crystal, space group, system, functional, result, lab value
CaAg₅Si, P4/mmm, on the lattice of CaPd5Si, LDA (VWN), density of states within about 0.2 eV of the Fermi level 0.366 states/eV per atom, -
TaMoIrPt, Pmmm, -, r2SCAN, "density of states within about 0.2 eV of the Fermi level 0.454 states/eV per atom; mean Fermi velocity 6.728 10⁵ m/s; Drude plasma energy (mean over directions) 6.233 eV; resistivity times mean free path, ρλ (mean over directions) 9.650 10⁻¹⁶ Ω m²", -
ZrTa5Pt2, P-4m2, -, WC, density of states within about 0.2 eV of the Fermi level 0.735 states/eV per atom, -
Sc4C2SbP, P-6m2, -, r2SCAN-L, density of states within about 0.2 eV of the Fermi level 0.239 states/eV per atom, -
LaNi2Ga2, I4/mmm, -, PBEsol, density of states within about 0.2 eV of the Fermi level 0.862 states/eV per atom, -
MgZr₃C, Pm3̄m, -, LDA, density of states within about 0.2 eV of the Fermi level 0.553 states/eV per atom; shear modulus (Hill average) 87.08 GPa; Young's modulus (Hill average) 214.5 GPa; elastic constant C11 283.0 GPa; elastic constant C12 58.17 GPa; elastic constant C44 73.33 GPa, -
hexagonal Fe₃Sn, -, "+1% uniaxial strain along [1-100], other dimensions held", r2SCAN, density of states within about 0.2 eV of the Fermi level 0.534 states/eV per atom; spin polarisation near the Fermi level -32.40 %; largest spin moment on one atom 2.808 μB, "unstrained Fe3Sn (P63/mmc): ordered moment = 2.2 μB (for Fe, saturation magnetisation)"
Au₅Ag, P6̄2m, -, PBEsol, density of states within about 0.2 eV of the Fermi level 0.292 states/eV per atom, -